DFT results

KHI₂ (#140), (100) surface plane, 11.8 Å slab by r2SCAN → ionisation energy 6.4 eV
LiTlSe₂ (#122), (110) surface plane, 8.4 Å slab by LDA → ionisation energy 5.9 eV
NaO (#64), (110) surface plane, 10.7 Å slab by PBEsol → ionisation energy 3.2 eV
GaAlP₂ (#166), (112̄0) surface plane, 3.8 Å slab by HSE06 → ionisation energy 5.5 eV
CaCu₂GeS₄ (#121), (100) surface plane, 14.5 Å slab by PBEsol+D3(BJ) → ionisation energy 5.0 eV
Sr₄BiBr₅ (#12), (010) surface plane, 9.2 Å slab by r2SCAN → ionisation energy 3.8 eV
NaLi2AgI4 (I-42m), (100) surface, 9.9 Å film by HSE06 → ionisation energy 6.7 eV
CaTlI₃ (#11), ultrathin sheet, 3L by r2SCAN+rVV10 → ionisation energy 6.1 eV
Rb₂CaBr₄ (#12), (001) surface plane, 8.1 Å slab by r2SCAN+rVV10+SOC → ionisation energy 5.8 eV
orthorhombic perovskite SrSnO₃ (#62), (001) surface plane, 5.7 Å slab by HSE12s → ionisation energy 6.3 eV; vs measured: SrSnO3 (Pnma): ionisation energy = 8.024 eV (film, 11 nm, in situ UPS)
Al₄PAs₃ (#156), (112̄0) surface plane, 9.9 Å slab by LDA → ionisation energy 5.6 eV
NiO2, sheet by PBEsol → ionisation energy 8.0 eV
NaIrS₂ (#164), (101̄0) surface plane, 12.6 Å slab by SCAN → ionisation energy 4.8 eV
In2S3 (R-3c), (11-20) surface, 9.9 Å film by PBEsol → ionisation energy 6.2 eV
SrCO₃ (#40), (110) surface plane, 5.4 Å slab by HISS → ionisation energy 7.7 eV
CdGeO₃ perovskite (#62), (001) surface plane, 10.5 Å slab by r2SCAN+D3(BJ)-ATM → ionisation energy 6.9 eV
Pb₂Sn₂S₃Te (#2), (100) surface plane, 13.8 Å slab by HISS (remark: doubtful: the cells may differ in a second way, such as a distortion that only some of them made, so their differences needn't come from the stated change) → ionisation energy 5.5 eV
K₂MnHgCl₆ (#2), (110) surface plane, 14.4 Å slab by r2SCAN (remark: not the ground state) → ionisation energy 6.6 eV
ZrF₄ (#68), ultrathin sheet, 1 ML by EV93 → ionisation energy 9.3 eV
AlPSiS (P3m1), sheet, 2 layers by r2SCAN+D3(BJ) (remark: doubtful) → ionisation energy 6.4 eV
MgZn₄S₄Te (#160), (112̄0) surface plane, 5.9 Å slab by PBEsol+D3(BJ) → ionisation energy 5.5 eV
Pd2SeS3 (P21), (100) surface, 17.3 Å film by r2SCAN+rVV10 → ionisation energy 4.9 eV
Sc₃NO₃ (#11), (010) surface plane, 4.7 Å slab by LDA → ionisation energy 5.1 eV
La₃NPBi (#11), (110) surface plane, 7.7 Å slab by WC → ionisation energy 3.2 eV